rVV10 predicts that MnSn2 [I4/mcm, #140] has an a-axis lattice constant of 6.694 Å and a unit-cell parameter c of 5.456 Å. Measurements on it find a = 6.65, c = 5.43 Å (CuAl2 type (C16)).

DFT-HSE06 predicts that Pb2Nb2O3(SeO3)4 [C2/c, #15] has an a-axis lattice constant of 26.676 Å, a b lattice parameter of 7.126 Å, a unit-cell parameter c of 7.747 Å and a beta of 94.47 degrees.

PBE0 gives YNiC2 [Amm2, #38] an a-axis lattice constant of 3.586 Å, a b lattice parameter of 4.468 Å and a unit-cell parameter c of 5.994 Å. Experiment gives it a = 3.572, b = 4.507, c = 6.032 Å (single crystal, 320 K, single-crystal X-ray diffraction, on the paper's own axes).

r2SCAN+D3 predicts that Mn3B4 [Immm, #71] has an a-axis lattice constant of 2.934 Å, a b lattice parameter of 2.987 Å and a unit-cell parameter c of 12.832 Å. Experimentally, it has a = 2.96, b = 3.032, c = 12.86 Å (diffraction, on the paper's own axes).